| Compound | Symmetry | Theory | Atomic volume [A^3/atom] | experiment |
|---|---|---|---|---|
| NbN | Fm-3m | BLYP | 11.2 | volume = 10.50 Å³/atom (diffraction) |
| potassium zinc tin selenide K2ZnSn2Se6 | P4/ncc | DFT-LDA | 27.5 | volume = 29.55 Å³/atom (293 K, diffraction) |